Simulation summary

When NbHfC (P3m1) is calculated with GGA-PBEsol, the lowest optical phonon at the zone centre (negative if imaginary) is 137.8 cm⁻¹.

When O (oxygen) (Cmcm) is calculated with r²SCAN+D3(BJ) (remark: doubtful), the volume is 11.6 Å³ per atom.

When Rb₄ZnSb₂ (R-3m) is calculated with HSE06 hybrid DFT (remark: without LO-TO splitting), the highest zone-center phonon is 275 cm⁻¹.

We ran PET-MAD-S 1.6 (machine-learned potential) on KAlSbH (R3m) and found that its formation energy is -0.45 eV per atom.

We ran GGA-PBEsol on Sb3Al2P3As2 (Imm2) (remark: without LO-TO splitting) and found that its highest zone-center phonon is 418 cm⁻¹.

We ran DFT-LDA on Ba2ScTiO6 (Fm-3m) (on the lattice of Ba2ScSnO6) and found that its density of states within about 0.2 eV of the Fermi level is 0.686 states/eV per atom.

When β-cobalt monoaluminide is calculated with GGA-PBEsol, the density of states within about 0.2 eV of the Fermi level is 0.484 states/eV per atom and the mean Fermi velocity is 3.105 10⁵ m/s.

We ran r2SCAN meta-GGA on HfTi₃Mo₂Pt₂ (I4mm) ((110) biaxial strain, ε = +1.2%) and found that its lowest optical phonon at the zone centre (negative if imaginary) is 66.08 cm⁻¹.

We ran SevenNet-0 (machine-learned potential) on Hf₂CN₄ (P-3m1) and found that its bulk modulus is 160 GPa.

When OsOI₂ (Immm) is calculated with vdW-DF-cx, the lowest optical phonon at the zone centre (negative if imaginary) is 65.32 cm⁻¹.

When NbPtGe (P63mc) is calculated with PET-OMAD-S (machine-learned potential), the elastic constant C44 is 70.80 GPa, the Poisson's ratio (Hill average) is 0.360, the longitudinal speed of sound in a polycrystal is 4.632 km/s, the transverse speed of sound in a polycrystal is 2.168 km/s and the elastic Debye temperature is 288.1 K.

In experiments on Y2S3 (P21/m), the volume is 23.57 Å³/atom (293 K, diffraction). We ran GGA-PBEsol on Y₂S₃ (yttrium sesquisulfide) (C2/m) and found that its volume is 25.0 Å³ per atom.

We ran GGA-PBEsol on La₄Pb₃SiO₄ (I4mm) and found that its formation energy is -2.10 eV per atom.

We ran r²SCAN+SOC on NbPt₄ (I4/m) and found that its density of states within about 0.4 eV of the Fermi level is 0.900 states/eV per atom.

We ran GGA-PBEsol on Cd₄Zn₃S₅Te₂ (R3m) (at 3 GPa) (remark: without LO-TO splitting) and found that its highest zone-center phonon is 334 cm⁻¹.

We ran DFT-LDA on MnAl (manganese aluminum) (Pm-3m) ((111) biaxial strain, ε = -1%) and found that its lowest optical phonon at the zone centre (negative if imaginary) is 347.6 cm⁻¹.

We ran r2SCAN meta-GGA on Hf3Ru2Fe (P4/mmm) and found that its formation energy is -0.62 eV per atom.

Measurements on GaAl2N3 (alloy, P63mc) find a band gap of 4.87 eV (film, optical transmittance and reflectance). When GaAl₂N₃ (P3m1) (uniaxial strain ε = -3% along [0001]) is calculated with PBEsol+D3, the calculated smallest direct gap is 3.279 eV.

We ran PBEsol+SOC on Hf5Ni (P4/mmm) and found that its density of states within about 0.2 eV of the Fermi level is 1.052 states/eV per atom.

We ran r2SCAN meta-GGA on double perovskite Ba2ScNbO6 (Fm-3m) and found that its lowest optical phonon at the zone centre (negative if imaginary) is 109.5 cm⁻¹, its mean lattice thermal conductivity at 300 K is 7.121 W/(m K) and its mean lattice thermal conductivity at 300 K with a single isotope of each element is 7.140 W/(m K).

We ran PET-OMat-S+D3(BJ) (machine-learned potential) on Rb₂HfCl₄Br₂ (I4/m) and found that its elastic constant C44 is 6.48 GPa, its Poisson's ratio (Hill average) is 0.314, its longitudinal speed of sound in a polycrystal is 2.293 km/s, its transverse speed of sound in a polycrystal is 1.195 km/s and its elastic Debye temperature is 127.1 K.

When TiSiO4 (I-4) is calculated with HSE06 hybrid DFT, the calculated smallest direct gap is 6.187 eV.

When Al₃B₂As₅ (R3m) ((10-10) biaxial strain, ε = +1.2%) is calculated with LAK, the calculated band gap is 0.91 eV.

When delafossite InCuO₂ (R-3m) is calculated with GGA-PBEsol, the calculated band gap is 0.37 eV.